iron (Fm-3m, No. 225) | EAM (force field) | atomic volume: 12.2 Å^3/atom; vs experiment: volume 11.58 Å³/atom (diffraction)
ZnWO4 (C2) | HSE06 | atomic volume: 11.7 Å^3/atom; vs experiment: ZnWO4 (P2/c): volume 11.07 Å³/atom (293 K, diffraction)